First-principles data

Cl adsorbed on free-standing monolayer 1T-HfS2 by HSE06 hybrid DFT (remark: one charge is never the lowest in HSE06 (negative U); such values missed their lab check) => (0/+1) thermodynamic transition level above the valence band edge 1.38 eV, (0/+1) thermodynamic transition level below the conduction band edge 0.80 eV, vacuum-aligned ε(+1/0) -5.68 eV, (-1/0) thermodynamic transition level above the valence band edge 0.54 eV, (-1/0) thermodynamic transition level below the conduction band edge 1.65 eV, vacuum-aligned ε(0/-1) -6.52 eV
α-quartz SiO2 [P3221], Na on Si's site, in the growth that favours it most, with chemical potentials relative to the elements of -2.66 eV for Na and -6.86 eV for Si by r²SCAN with HSE06 band edges (remark: not converged with the cell's size; not checked against measurements) => E_form at the VBM (q = +2) 3.91 eV, E_form at the VBM (q = +1) 4.40 eV, E_form at the VBM (q = 0) 7.05 eV, E_form at the VBM (q = -1) 10.09 eV
O adatom on Mo(110) precovered with 8.9 Cl atoms per nm², 1.12 nm² cell by rev-vdW-DF2 (remark: this method missed its lab check on clean surfaces; the layer rearranges into a higher form than its reference, and a lower one may exist) => formation energy (reference species: H2O(g), H2(g)) -0.97 eV, ΔΔE_ads vs. clean surface (positive = weaker binding) 0.86 eV
single Ca atom on freestanding 1H-TaS2 monolayer with an S divacancy formed by removing the top and bottom S atoms of one column, at the transition state for passing through by rev-vdW-DF2 => magnitude of z relative to the sheet midplane 0.08 Å, net Bader charge of Ca 1.32 e, μ_Ca (Hirshfeld) 0.00 μ_B, total magnetic moment 0 μ_B, shortest Ca-S distance 2.66 Å, shortest Ca-Ta distance 3.11 Å
neutral Li atom interacting with a neutral Si atom in vacuum, lowest electronic state found, relative to the separate atoms by scalar-relativistic LDA (remark: not checked against measurements) => interatomic potential at 1.2 Å 7.569 eV, interatomic potential at 1.3 Å 5.305 eV, interatomic potential at 1.4 Å 3.618 eV, interatomic potential at 1.5 Å 2.148 eV, interatomic potential at 1.6 Å 0.825 eV, interatomic potential at 1.8 Å -0.867 eV
elimination of a neutral H atom from gaseous CHF2OCH3⁻ (a loosely bound anionic complex) to form CHF2OCH2⁻, parent molecule: difluoromethyl methyl ether by ωB97M-V//ωB97X-D3(BJ) (remark: not checked against measurements; the ion is at best metastable) => E_diss at 0 K 3.37 eV
CO adsorbed on bare MgO(100), coverage 0.71 per nm², intact by RPBE-D3//r²SCAN+rVV10 => adsorbate binding energy Eb (more negative = stronger binding) -0.24 eV
ZnEt2 adsorbed on bare α-Al2O3(0001), coverage 0.73 per nm², reacted: split into ZnC2H5 (on O) and C2H5 (on Al), 1 Zn-C bond opened by HSE06-D3//r²SCAN+rVV10 (remark: not checked against measurements; other products may be lower) => reactive adsorption energy from the gas (negative if exothermic) -2.78 eV
the aqueous cleavage of the Si-O bond of SiH-O at a corner of the cage Si4O6, whose other corners bear H (a cluster model of hydrogen silsesquioxane) by HF, 3 further explicit waters, etchant at 1 mol/L, associative path by ωB97M-V/SMD//B3LYP-D4 (remark: this method missed its lab check) => ΔE_elec of the reactant complex vs. separated reactants -18.9 kJ mol⁻¹, relative electronic energy of TS1 (Si–F formation and H transfer, separated reactants set to zero) -13.4 kJ mol⁻¹, electronic energy of the adduct intermediate relative to the separated reactants -39.9 kJ mol⁻¹, ΔE‡_elec (separated reactants → TS2, Si–O bond rupture, 2 × H transfer) -32.4 kJ mol⁻¹, Eel(product complex) − Eel(separated reactants) -99.9 kJ mol⁻¹
the gas-phase dissociation CH2ClCH2Cl → CH2ClCHCl + H, parent molecule: 1,2-dichloroethane by PBE0-D3(BJ)//ωB97X-D3(BJ) (remark: not checked against measurements) => bond dissociation energy (BDE) at 0 K 3.93 eV
aqueous [ReO3Cl(OH)(H2O)]⁻ ion, distorted octahedral, singlet by ωB97M-V/SMD//B3LYP-D4 with no outer waters => ε_HOMO -9.917 eV, E_LUMO (possibly a diffuse state) -0.296 eV, implicit-solvent free energy of solvation -266.0 kJ mol⁻¹, dipole moment about the center of mass 5.74 D
YB2C2 [P4/mbm, tetragonal] by r2SCAN meta-GGA => length of lattice vector a 5.335 Å, lattice constant c 3.581 Å; vs lab value: a = 5.351, c = 3.561 Å (powder X-ray diffraction)
dangling bond on a silicon atom with two Si and one O nearest neighbors, in the vicinity of the SiO2/Si(001) interface, 1.2 Å into the Si from interface 1, total charge +1, reaction: Si-H → H in one of that atom's back bonds by r2SCAN meta-GGA (remark: one path at one site in one model; the same calculation in HSE06 missed its lab check) => energy of the transition state relative to the neutral passivated site alone and a hole at the valence edge of Si 2.12 eV, energy of the final state relative to the neutral passivated site alone and a hole at the valence edge of Si 2.08 eV
amorphous oxide of In and Ga in the atomic ratio 1:1, O atom (bonded to 2 In and 1 Ga; 1.76 Å from the defect) at interstitial H (charge -1; as a hydroxyl; nearest metals Ga at 2.4 Å, Ga at 2.5 Å, In at 2.7 Å, In at 2.7 Å and Ga at 2.7 Å) by r2SCAN meta-GGA (remark: not checked against measurements; a learned potential made the glass; metals trap two of the electrons, and in HSE06 such forms are almost never as stable as charge +1; includes a lasting rearrangement of the glass; without the cell's charged background, about 0.2 eV higher per unit of positive charge; with the core hole its sign may differ) => initial-state O 1s core-level shift (CLS) from the mean O binding energy in the defect-free film -0.17 eV, O 1s binding energy shift without final-state effects, relative to the same atom in the absence of the defect 0.25 eV
loss of one H atom from adsorbed AlHI to the Al/Rh-terminated RhAl(110) surface, leaving AlI* and H* by harmonic transition-state theory on r²SCAN+rVV10//rev-vdW-DF2 (remark: the same calculation in rev-vdW-DF2 missed its lab check on barriers; a bond is so stretched that an adsorbate may be little more than its pieces) => log10(kf/s⁻¹) at 200 °C 13.0, log10(kf/s⁻¹) at 300 °C 13.0, log10(kf/s⁻¹) at 400 °C 13.0
B20 CoSi(001) / 7 atomic planes of Ta-terminated rock-salt TaN(111) / B20 CoSi(001) junction, listed from the bottom up, matched at 5:12:5 surface cells, strained by up to 2.7%, each crystal's close-packed rows turned from the last one's by 7° then 7° by DFT (PBEsol) (remark: the same calculation in r2SCAN missed its lab check; an idealized interface) => adhesive work between TaN and the CoSi above it 4.60 J/m²
shorted metal-ferroelectric-metal structure of Pca2_1 Hf0.5Zr0.5O2(001) with W(110) as top and bottom electrodes, 8 cation planes thick, ordered alloy, bcc W strained to fit the film, abrupt single-domain model, polarization counted from cubic fluorite, with 1/2 O added for each outermost cation at its top interface, polarized toward the top interface by RPBE on r²SCAN+rVV10 geometries (remark: not checked against measurements) => Δ(E_CBM − EF) at the top interface relative to the stoichiometric termination -0.45 eV
abstraction reaction TiCl4 + CH3 → TiCl3 + CH3Cl in the gas phase by transition-state theory with Eckart tunneling on ωB97M-V//ωB97X-D3(BJ) (remark: not checked against measurements) => log10 k_HPL at 100 °C (k in cm³/molecule/s) -17.7, log10 k_HPL at 200 °C (k in cm³/molecule/s) -16.4, log10 k_HPL at 300 °C (k in cm³/molecule/s) -15.5, log10 k_HPL at 400 °C (k in cm³/molecule/s) -14.9
the aqueous cleavage of the Ge-H bond of Ge(SiH3)2(OH)-H (a cluster model of SiGe) by F⁻, 3 further explicit waters, etchant at 1 mol/L, associative path by LC-ωPBE-D3(BJ)/SMD//B3LYP-D4 (remark: this method missed its lab check; no saddle was found, so a constrained structure stands in for it) => G(TS1) − G(separated reactants) for Ge–F formation at 25 °C 66.0 kJ mol⁻¹
diamond-cubic germanium, N–H complex (N_Ge–H_i), at the measured lattice, charge 0, atom: Ge with 1 N at 2.08 Å and 3 Ge at 2.43 to 2.51 Å, 2.1 Å from the defect by r²SCAN ΔSCF (remark: such values missed their lab check; one k-point can split like atoms by about 0.3 eV) => Ge 2p XPS chemical shift relative to the defect-free host 0.56 eV, initial-state Ge 2p binding-energy shift with respect to the pristine crystal 0.51 eV, final-state contribution to the Ge 2p core-level shift relative to the perfect crystal 0.05 eV
InGaZnO4 in the amorphous phase, O atom (bonded to 1 Ga and 2 Zn; 2.98 Å from the defect) at interstitial H (charge -1; as a hydroxyl; nearest metals Zn at 2.3 Å, Zn at 2.5 Å, Ga at 2.6 Å, Zn at 2.6 Å and Ga at 2.7 Å) by LAK on r²SCAN geometries (remark: such values missed their lab check; a learned potential made the glass; metals trap two of the electrons, and in HSE06 such forms are almost never as stable as charge +1) => ¹⁷O quadrupole coupling constant (C_Q) 2.90 MHz
amorphous HfO2 surface with an OH density of 6.7 nm⁻², reaction O-H* + Hf(NMe2)4 → O-Hf(NMe2)3* + HNMe2 (Hf(NMe2)4 = tetrakis(dimethylamido)hafnium) at a full inhibitor layer of aniline (bound by aniline + OH* → C6H6N* + H2O; 4.2 per nm²), 1.19 nm² cell, gas at 10 Pa by transition-state theory on ωB97M-V//r²SCAN+rVV10 (remark: not checked against measurements; a surface atom is drawn up, over an unknown barrier; an unconfirmed saddle; one patch of a glass that a learned potential made; with estimated vibrations) => log10 of the rate constant from the adsorbed state in s⁻¹ at 250 °C -13.6
an extra Sc atom in amorphous Si3N4, charge +1, Fermi level at mid-gap, mean over cells' lowest sites by PBEsol on r²SCAN geometries (remark: not checked against measurements; a learned potential made the glass; the guest binds to a flaw of the glass in some cells; the glass settled further in some cells) => solution energy relative to bulk Sc -1.97 eV, E_sol (ref. free Sc atom) -6.50 eV
Ta_Mo with an adjacent Se vacancy in freestanding single-layer 2H-MoSe2 by HSE06 hybrid DFT (remark: depends on the cell's size; the carrier is lower when delocalised; such values missed their lab check) => (0/+1) thermodynamic transition level above the valence band edge -0.30 eV, (0/+1) thermodynamic transition level below the conduction band edge 2.28 eV, vacuum-aligned ε(+1/0) -6.02 eV
H interstitial near the amorphous Al2O3/amorphous InGa3Zn2O8 interface, 5.7 Å into the amorphous Al2O3 from interface 2, bonded to 1 O at charge +1, bonded to 2 Al at charge -1, Fermi level at the VBM of amorphous InGa3Zn2O8, against H2 molecules by r2SCAN meta-GGA (remark: one site in one model; not checked against measurements) => formation energy for a defect charge of +1 -2.16 eV, formation energy for a defect charge of 0 2.38 eV
N_2O≡Si dangling bond near the Si(001)/Si2N2O interface, 3.4 Å into the amorphous Si2N2O from interface 2, total charge 0, reaction: Si-H + NH3 → Si-NH2 + H2 by r²SCAN+rVV10 + transition-state theory with a kT/h prefactor (remark: one path at one site in one model; the bonds that change differ from those named; not checked against measurements) => log10 of the ZPE-corrected forward rate constant in s⁻¹ at 125 °C -14.1, log10 of the ZPE-corrected forward rate constant in s⁻¹ at 400 °C -2.8, log10(k_rev/s⁻¹) with zero-point energy correction at 125 °C 1.3, log10(k_rev/s⁻¹) with zero-point energy correction at 400 °C 6.3
amorphous InGaZnO_x (In/Ga/Zn molar ratio 4/2/3), In atom (with a share of the trapped electrons; neighbours O at 2.11, 2.19, 2.21 and 2.26 Å; nearest metal In at 2.83 Å; 3.32 Å from the defect) at interstitial H (charge -1; as a hydroxyl; nearest metals Ga at 2.4 Å, Zn at 2.6 Å, Zn at 2.8 Å, In at 2.9 Å and Ga at 3.0 Å) by HSE06 ΔSCF on r²SCAN geometries (remark: not checked against measurements; a learned potential made the glass; metals trap two of the electrons, and in HSE06 such forms are almost never as stable as charge +1; without the cell's charged background, about 0.2 eV higher per unit of positive charge) => EB(In 3d) − ⟨EB(In 3d, defect-free film)⟩ -0.38 eV
Ti5Si3(0001) slab with Si/Ti termination and a C6H6 adsorbate layer, 1.44 nm² cell by r²SCAN+rVV10//rev-vdW-DF2 (remark: not checked against measurements; run without spin, with rev-vdW-DF2's change with spin added; the program warned about an electronic state) => E_ads per adsorbate at 0.7 nm⁻² (average, negative = bound) -2.05 eV, E_ads per adsorbate at 1.4 nm⁻² (average, negative = bound) -2.00 eV, E_ads per adsorbate at 2.1 nm⁻² (average, negative = bound) -1.91 eV
vacant Si site near the interface between a SiO2 overlayer and Si0.75Ge0.25(001) constrained to the in-plane lattice of Si, 0.6 Å into the Si0.75Ge0.25 from interface 2, at a site bonded to 2 O + 2 Si by TASK (remark: one site in one model; shallow levels aren't counted; includes a wider rearrangement of the stack) => sole stable charge state within the Si0.75Ge0.25 band gap 0.00 e
the reaction CH3CO* → CH2CO* + H* on Ru(0001) by harmonic transition-state theory on optB88-vdW//rev-vdW-DF2 (remark: the same calculation in rev-vdW-DF2 missed its lab check on barriers) => log10(kf/s⁻¹) at 200 °C 7.3, log10(kf/s⁻¹) at 300 °C 8.1, log10(kf/s⁻¹) at 400 °C 8.6, log10 of the reverse rate coefficient in s⁻¹ per surface site at 300 °C, for unit coverages of the reacting species 7.3
interstitial O at the coincidence interface of tetragonal MoSi2(110) with Ti-terminated TiN(111), one solute atom per 0.71 nm², matched at 4:9 surface cells, rotated by 0.1°, TiN strained by 0.9% and 0.6% by RPBE (remark: the same calculation in r2SCAN missed its lab check; an idealized interface, with no sites tried inside the TiN; the conductor would break within itself first) => ΔW_sep per solute atom (Rice-Wang), solute on the MoSi2 fracture surface, negative for embrittlement -1.01 eV
face-centered cubic iridium, substitutional Ti impurity by r2SCAN meta-GGA (remark: the same calculation in PBEsol missed its lab check) => Ω_rel 0.4 Å^3, slope of the defect formation energy versus biaxial strain in the (111) plane (tensile positive) -15 meV/%, strain coefficient of the formation energy for uniaxial stress along [100], tension positive -4 meV/%